Calculated properties

According to PBE+D3, MgSnO$_{2}$ in P4$_{2}$mc, no. 105 (remark: doubtful: it includes the strain energy of another functional's geometry) has an energy relative to the Imma order of 23.96 meV/atom.

At the MACE-MPA-0 (machine-learned potential) level, Ga$_{2}$AlP$_{3}$ in P3m1, no. 156 (-1% (11$\bar{2}$0) biaxial strain) shows a volume of 21 Å³ per atom.

At the DFT-PBEsol level, ordered ZnS$_{0.625}$Se$_{0.375}$ in P3m1, no. 156 shows a computed smallest direct gap of 1.468 eV.

At the rev-vdW-DF2 level, WMoSeSTe$_{2}$ in P3m1, no. 156 (+3% (0001) biaxial strain) shows a strain normal to the (0001) plane of -1.469 %.

According to MACE-MPA-0 (machine-learned potential), ordered Sn$_{0.5}$Ge$_{0.5}$ in F$\bar{4}$3m, no. 216 (external pressure of 4.5 GPa) has a volume of 27 Å³ per atom.

In the lab, unstrained NiMn (Pm-3m) shows a volume of 13.23 Å³/atom (diffraction). At the MEAM (force field) level, B2 NiMn in Pm-3m (-1% biaxial strain in the (001) plane) shows a volume of 12 Å³ per atom.

According to r2SCAN+rVV10, SbVTe$_{4}$ in P$\bar{6}$m2, no. 187 has a density of states within about 0.2 eV of the Fermi level of 0.416 states/eV per atom, a spin polarisation near the Fermi level of 23.71 % and a largest spin moment on one atom of 1.302 μB.

At the MACE-MPA-0 (machine-learned potential) level, L12 MnNi$_{3}$ in Pm$\bar{3}$m, no. 221 (+2% strain along [111], no Poisson relaxation) shows an energy relative to the unstrained cell of 4.891 meV/atom and a uniaxial stress, positive in tension of 6.698 GPa.

According to rev-vdW-DF2, AsI3 in R-3 (at 0.5 GPa) has a mean electron mass of 0.42 electron masses.

At the DFT-r2SCAN level, Ta$_{2}$Nb$_{2}$MoC$_{5}$ in R$\bar{3}$m, no. 166 (+1% (0001) biaxial strain) shows a density of states within about 0.2 eV of the Fermi level of 0.399 states/eV per atom.

According to DFT-r2SCAN, elpasolite cesium lithium lanthanum chloride (+0.75% [001]/[110] shear strain) has a lowest optical phonon at the zone centre (negative if imaginary) of 25.44 cm⁻¹, a mean electronic relative permittivity of 2.777 and a long-wavelength refractive index (mean over directions) of 1.666.

Experimentally, unstrained TaC (Fm-3m) has a volume of 11.04 Å³/atom (diffraction). According to DFT-PBEsol, cubic tantalum(IV) carbide (uniaxial strain ∥ [111]: -3%) has a volume of 11 Å³ per atom.

At the WC level, CoNi$_{3}$B$_{2}$ in Fmm2, no. 42 (uniaxial strain ∥ [001]: -1%) shows a density of states within about 0.2 eV of the Fermi level of 0.696 states/eV per atom, a spin polarisation near the Fermi level of -15.05 % and a largest spin moment on one atom of 0.603 μB.

At the MACE-MPA-0 (machine-learned potential) level, KRbSeBr$_{6}$ in P4$_{2}$/mmc, no. 131 shows a volume of 35 Å³ per atom.

According to PET-OMAD-S (machine-learned potential), WTiO4 in Cmmm has a shear modulus (Hill average) of 94.22 GPa and a Young's modulus (Hill average) of 250.3 GPa.

In the lab, Bi2Se3 (R-3m) shows a volume of 28.38 Å³/atom (diffraction). According to GFN1-xTB (tight binding), paraguanajuatite (dibismuth triselenide) has a volume of 26 Å³ per atom.